According to DFT (PBEsol), barium germanide (BaGe3) [P63/mmc, No. 194] has a V/N of 25 Å³ per atom.
At the r²SCAN+rVV10 level, intermetallic CaAuBi [P63mc, No. 186] shows a V/N of 26 Å³ per atom. When CaAuBi (F-43m) is measured, the volume is 26.80 Å³/atom (diffraction).
According to r²SCAN+rVV10, ordered InSe0.5S0.5 [P4/nmm, No. 129] has a V/N of 23 Å³ per atom.
According to DFT (r2SCAN), MoMnP [Pnma] has a V/N of 13 Å³ per atom.
At the r²SCAN+rVV10 level, actinium bismuth bromide (AcBiBr) [Cmcm, No. 63] shows a V/N of 36 Å³ per atom.
At the DFT (r2SCAN) level, Na2CdSiO4 [I-42m, No. 121] shows a V/N of 13 Å³ per atom.
At the DFT (r2SCAN) level, Mg2Ir5SiB2 [P4/mbm] shows a V/N of 13 Å³ per atom. As measured, it has a volume of 12.56 Å³/atom (diffraction).
According to DFT (r2SCAN), GaZr2(PO4)3 [R-3c, No. 167] has a V/N of 15 Å³ per atom.
At the hybrid DFT (HSE06) level, rubidium indium oxide (RbInO2) [R-3m, No. 166] shows a V/N of 15 Å³ per atom.
According to r²SCAN+D4, Ga3Sb2HTe [Cmc21] has a V/N of 27 Å³ per atom.
At the r²SCAN+rVV10 level, thallium niobium chloride (TlNbCl6) [C2/c, No. 15] shows a V/N of 26 Å³ per atom.
According to r²SCAN+rVV10, Li2PdSe2 [Cmc21] has a V/N of 18 Å³ per atom.
At the DFT (r2SCAN) level, NaMg2Se2Cl [Cmc21, No. 36] shows a V/N of 27 Å³ per atom.
According to rev-vdW-DF2, TlF-I has a V/N of 22 Å³ per atom. When it is measured, the volume is 21.91 Å³/atom (diffraction).
At the DFT (r2SCAN) level, K3BC2N2 [Cm, No. 8] shows a V/N of 21 Å³ per atom.
According to DFT (PBE), ScMo3C4 [Pm-3m] has a V/N of 11 Å³ per atom.
At the r²SCAN+D4 level, NH2Cl [P21, No. 4] shows a V/N of 15 Å³ per atom.
At the r²SCAN+rVV10 level, Sr2CaICl5 [Pca21, No. 29] shows a V/N of 29 Å³ per atom.
According to DFT (r2SCAN), CaHf2SeS3 [Pm, No. 6] has a V/N of 22 Å³ per atom.
According to DFT (PBEsol), tantalum vanadium carbide (TaVC2) [R-3m, No. 166] has a V/N of 10 Å³ per atom.
According to r²SCAN+rVV10, Zr2B2S [P63/mmc, No. 194] has a V/N of 13 Å³ per atom.
At the DFT (r2SCAN) level, intermetallic Hf2IrCuSn2 [I-42d, No. 122] shows a V/N of 20 Å³ per atom.
At the DFT (r2SCAN) level, potassium niobium oxide (KNbO3) [R3, No. 146] shows a V/N of 15 Å³ per atom. Experiment gives KNbO3 (P4mm) a volume of 12.98 Å³/atom (diffraction).
At the DFT (r2SCAN) level, Th3P4 [I-43d] shows a V/N of 23 Å³ per atom. Experiment gives it a volume of 22.72 Å³/atom (diffraction).